Simulation summary

Formula, Space group, System, Theory, Remark, Result, observed
NbRhCo2Ni2, Imm2, -, r2SCAN, -, volume 12.2 Å³ per atom, -
orthorhombic LaRuC2, Amm2, -, r2SCAN, -, volume 15.2 Å³ per atom, -
ZrRuAl2, F-43m, -, SCAN, -, theoretical band gap 0.31 eV, -
orthorhombic MnNi5, Cmmm, using the TaNi5 cell parameters, AM05, -, theoretical band gap 0.00 eV, -
orthorhombic Hg5S2Te3, Imm2, using the Cd5S2Te3 cell parameters, HSE06, -, theoretical band gap 0.00 eV, -
tetragonal RbBa2SbO, P4/mmm, -, MACE-MPA-0+D3(BJ) (machine-learned potential), without LO-TO splitting, top optical phonon 292 cm⁻¹, -
rhombohedral K2PbSe2O8, R-3m, biaxially strained by -1.6% in the (11-20) plane, PBEsol, -, volume 14.9 Å³ per atom, -
2H-SiC, P63mc, +3% shear strain between [1-100] and [11-20], PBEsol, -, theoretical band gap 1.99 eV, "unstrained SiC (2H, P63mc): band gap 3.2 eV"
NbS2, C2/m, -, PBEsol+DMFT, -, largest lasting moment of a d shell in the paramagnet 0.150 μB; largest instantaneous moment of a d shell 1.675 μB; mass enhancement of the quasiparticles 1.119, -
rhombohedral CsRbK2MgAs2, R3m, -, BLYP, -, hole mass (harmonic mean over directions) 1.647 m_e, -
W3Ta2C5, P-6m2, -, HSE06, without LO-TO splitting, top optical phonon 745 cm⁻¹, -
rhombohedral Hf2GaC, R-3m, -, PBEsol, -, elastic constant C13 76.54 GPa; elastic constant C33 251.0 GPa; elastic constant C44 94.73 GPa; Poisson's ratio (Hill average) 0.222; longitudinal speed of sound in a polycrystal 4.938 km/s; transverse speed of sound in a polycrystal 2.952 km/s, -
tetragonal Sc2ZrNbGe2, P-4m2, -, HSE06, -, theoretical band gap 0.00 eV, -
Hf2CrN3, Immm, +1.5% biaxial strain in the (001) plane, PBEsol+DMFT, -, largest lasting moment of a d shell in the paramagnet 2.511 μB; largest instantaneous moment of a d shell 2.910 μB, -
monoclinic ZnCuIr4Sn4, C2/m, -, r2SCAN, -, energy of formation -0.17 eV per atom, -
rhombohedral TaSe2, R-3m, under +2.25% shear between [1-100] and [11-20], optB88-vdW, -, density of states within about 0.2 eV of the Fermi level 0.572 states/eV per atom; mean Fermi velocity 4.729 10⁵ m/s, -
monoclinic Ge2BiInSe5, Cm, -, HSE06, -, theoretical band gap 0.82 eV, -
Na3Au2I, P4/mmm, -, r2SCAN, -, density 6.519 g/cm³; mean distance to the nearest neighbour 3.147 Å; lattice constant a 3.743 Å; lattice constant c 10.73 Å; mean distance from the Na site to its 14 nearest neighbours 3.408 Å, -
rhombohedral SrAgZnGa, R3m, -, r2SCAN, -, lattice constant a 4.453 Å; lattice constant c 16.58 Å; density 5.783 g/cm³; mean distance to the nearest neighbour 2.791 Å, -
high-pressure clinoenstatite (MgSiO3), -, biaxially strained by -2.25% in the (001) plane, HSE06, without LO-TO splitting, top optical phonon 1097 cm⁻¹, "unstrained MgSiO3 (R-3): highest zone-centre phonon 802 cm⁻¹ (powder, 293 K, Raman spectroscopy)"
tetragonal K2ZnCl4, I4/mmm, -, DD-r2SCANH, -, theoretical band gap 6.90 eV, -
WC-type RuB, -, -, PBEsol+SOC, -, density of states within about 0.2 eV of the Fermi level 0.282 states/eV per atom; mean Fermi velocity 6.504 10⁵ m/s, -
Sr2Cu2HgO2Se2, I4/mmm, -, HSE06, -, volume 18.9 Å³ per atom, -
rhombohedral SrAu3, R-3m, -, r2SCAN, -, energy of formation -0.58 eV per atom, -
γ′-Ni4N, -, -, r2SCAN+SOC, -, "density of states within about 0.2 eV of the Fermi level 1.411 states/eV per atom; largest spin moment on one atom 0.804 μB; largest orbital moment on one atom, in size 0.095 μB", -
Ta6Zn2AlIn3, I4mm, -, r2SCAN+D3(BJ)+SOC, -, volume 17.4 Å³ per atom, -
rhombohedral HgBe2S2Se, R3m, -, r2SCAN+D3(BJ)-ATM, -, volume 18.4 Å³ per atom, -
rhombohedral BaCN2, R-3m, biaxially strained by +0.5% in the (0001) plane, LC-ωPBE, -, theoretical band gap 9.15 eV, -
LiICl2, P63/mmc, -, PBEsol, doubtful: the cell is unstable against strain in DFT, elastic constant C11 26.63 GPa; elastic constant C12 10.16 GPa; elastic constant C13 13.17 GPa; elastic constant C33 99.02 GPa; elastic constant C44 -5.67 GPa, -
wurtzite-stannite Cu2ZnSiS4, -, biaxially strained by +0.75% in the (001) plane, HSE06, -, theoretical smallest direct gap 2.628 eV, "unstrained Cu2ZnSiS4 (wurtz-stannite, Pmn21): smallest direct gap 3.32 eV (300 K)"
tetragonal LiFeBr4, I-4, -, HISS, -, volume 34.2 Å³ per atom, -
monoclinic La2GaCu3O6, C2/m, -, PBEsol, doubtful: it relaxed to a cell whose proportions differ from the given one's by over 8%, mean electron mass 0.82 electron masses, -